## ordered Sn1.5Ge0.5C (space group P3m1, #156), (11-20)-oriented surface, 5.6 Å thick
PBEsol results
work function φ: 4.5 eV

## ZrSeTe (space group P3m1), sheet, 2 layers
PBE+D3(BJ) results
N(E) within ~0.2 eV of EF: 0.252 states/eV per atom

## pyrite-type platinum diphosphide
PBEsol results
a-axis lattice constant: 5.702 Å
crystallographic density Dx: 9.211 g cm⁻³
nearest-neighbor distance averaged over all atoms: 2.258 Å
smallest interatomic separation: 2.191 Å
lab value: a = 5.69 Å (C2 (pyrite type), diffraction), density = 9.25 g/cm³ (pyrite type, 298 K)

## ScAlIn2O6 (space group R3, #146)
MACE-MPA-0+D3(BJ) (machine-learned potential) results
volume: 11 A^3/atom

## TiNiGe2 (space group Pmn21, #31)
optB88-vdW results
remark: doubtful: it includes the strain energy of another functional's geometry
E_form: -0.2 eV atom⁻¹

## CdAsP (space group I212121, #24)
r2SCAN results
volume: 24 A^3/atom

## MgTiSnO5 (space group Cmc21, #36)
PBE results
remark: doubtful: it includes the strain energy of another functional's geometry
E_form: -2.3 eV atom⁻¹

## ordered In0.25Al0.25Ga0.5P (space group Cm, #8)
PBE results
hole conductivity effective mass (directional harmonic mean): 0.269 m_e
highest Γ-point phonon frequency of the simulation cell: 413.4 cm^-1
alloy formation enthalpy from the Cm parent compounds InGa3P4 and InAl3P4: 1.580 meV per atom

## Nb4C3 (space group R-3m), neutral Nb vacancy (3-fold site), 28-atom cell
r2SCAN results
N(E) within ~0.4 eV of EF: 0.366 states/eV per atom

## ZrTi5N6 (space group C2/m, #12), (100)-oriented surface, 13.0 Å thick
PET-OMat-S (machine-learned potential) results
specific surface energy: 1.4 J m-2

## ordered In0.5Ga0.5S, isolated sheet
PBEsol results
remark: doubtful
ionization energy: 6.6 eV

## NaLi2H3 (space group P-3m1, #164), (10-10)-oriented surface, 5.3 Å thick
HSE06@PBE results
calculated minimum vertical band gap: 4.066 eV

## Cd2ZnCl6 (space group C2/m, #12)
PBE+D3(BJ) results
average layer-to-layer distance: 5.824 Å

## CoPtGeSi (space group P21), (100) surface, 14.4 Å film
PBE results
specific surface energy: 0.7 J m-2

## ordered Ba0.5Sr0.5TaNO2 (space group I-42m, #121)
HSE06@PBE results
calculated bandgap energy: 1.9 eV
lab value: Ba0.5Sr0.5TaNO2 (alloy, Pm-3m): band gap = 1.95 eV (diffuse reflectance)

## MnFe2Ni (space group Pmmm, #47)
PBE results
remark: doubtful
volume: 11 A^3/atom

## Ir2SbAsS2 (space group P21, #4)
PET-OMAD-S+D3(BJ) (machine-learned potential) results
bulk modulus K: 170 GPa

## InBP2 (space group R3m, #160), (11-20)-oriented surface, 3.6 Å thick
LDA results
remark: doubtful: it includes the strain energy of another functional's geometry
specific surface energy: 0.3 J m-2

## ordered K0.5Na0.5 (space group Pm-3m, #221)
revPBE+D3 results
N(E) within ~0.4 eV of EF: 0.606 states/eV per atom

## Al2NP (space group R3m), (11-20) surface, 6.9 Å film
HSE06 results
ionization energy: 5.7 eV

## Sn2GeSi (space group P3m1)
PBE results
a-axis lattice constant: 4.283 Å
lattice parameter c: 7.257 Å

## ordered GaSe0.5S0.5 (space group P-6m2, #187)
r²SCAN+rVV10 results
a-axis lattice constant: 3.669 Å
lattice parameter c: 15.79 Å

## alpha-stannous selenide, neutral missing Se atom (v_Se), 32-atom cell, Se-rich growth conditions
MACE-MPA-0 (machine-learned potential) results
remark: doubtful: it includes the strain energy of another functional's geometry
defect formation energy: 2.1 eV

## tantalum monophosphide (space group P-6m2, #187), substitutional Pb impurity at the Ta site (Pb_Ta), 1 out of 18
PET-OMAD-S (machine-learned potential) results
substitutional energy: 5.1 eV

## ordered Al0.25In0.5Ga0.25As0.25P0.75 (space group Cm, #8)
MS2 results
remark: doubtful: it includes the strain energy of another functional's geometry
alloy formation enthalpy from the P-42m parent compounds AlIn2GaAs4 and AlIn2GaP4: 4.914 meV per atom

## β-gallium sesquioxide (space group C2/m, #12), (100)-oriented surface, 6.0 Å thick
HSE06@PBE results
E_vac − E_CBM: 4.4 eV
lab value: electron affinity = 4 eV (single crystal, (100) face, photoemission spectroscopy)

## Zr3RuW2Si3 (space group Amm2, #38)
LDA results
calculated bandgap energy: 0.0 eV

## Mg5Cd2O7 (space group C2/m, #12), neutral missing O atom (v_O) (site 4 of 4), 42-atom supercell, elemental reference states
MACE-MPA-0 (machine-learned potential) results
defect formation energy: 4.6 eV

## iron monosulfide (space group Pnma, #62), (001)-oriented surface, 8.4 Å thick
WC results
remark: doubtful
N(E) within ~0.2 eV of EF: 1.013 states/eV per atom

## ordered Sc0.75Al0.25N (space group P21/m, #11), (010)-oriented surface, 4.6 Å thick
PBEsol results
E_vac − E_CBM: 2.5 eV

## ordered In0.5Ga0.5Se, isolated sheet
HSE06 results
remark: doubtful
E_vac − E_CBM: 3.8 eV

## TiGeO4 (space group Cmmm, #65), neutral missing O atom (v_O) (next to 1 Ge and 2 Ti), 24-atom supercell, elemental reference states
SevenNet-0+D3(BJ) (machine-learned potential) results
defect formation energy: 4.7 eV